Computed values

* Sr2H2ClBr (P4mm), at 8 GPa: PBEsol static dielectric constant 7.5
* delafossite CuAlO2 (R-3m): PET-OMat-S+D3(BJ) (machine-learned potential) average volume per atom 9.9 Å^3/atom [lab value: volume 10.04 Å³/atom (diffraction)]
* C15 CaPt2 (Fd-3m), at 1.5 GPa: PBE unit-cell edge length a 7.689 Å, density 12.57 g cm⁻³, mean nearest-neighbour distance 2.875 Å, average Pt-site bond length (6 nearest neighbors) 2.719 Å [lab value: CaPt2 (Cu2Mg type, Fd-3m) at ambient pressure: a = 7.598 Å]
* ordered PtSSe0.5Te0.5 (Cm), -3% uniaxial strain along [100], other dimensions held: LDA mean nearest-neighbour distance 2.443 Å, minimum first-shell distance around Te 2.612 Å, maximum distance from Te to its first-shell neighbors 2.632 Å
* Ti3HfCP3 (R3m): PET-MAD-S 1.6 (machine-learned potential) average volume per atom 14.6 Å^3/atom
* ordered Cd0.5Hg0.5Te (R3m): PBE average volume per atom 36.5 Å^3/atom
* ordered Hf0.5Zr0.5SnS4 (P3m1), +1.6% biaxial strain in the (0001) plane: HSE06@PBE calculated lowest direct bandgap 2.568 eV
* Mn2Co (Fmmm): optB86b-vdW DOS near E_F (about ±0.2 eV) 1.946 states/eV per atom, mean Fermi velocity ⟨v_F⟩ 2.090 10⁵ m/s, near-E_F spin polarization 11.33 %, max. atomic spin moment m_s 1.497 μ_B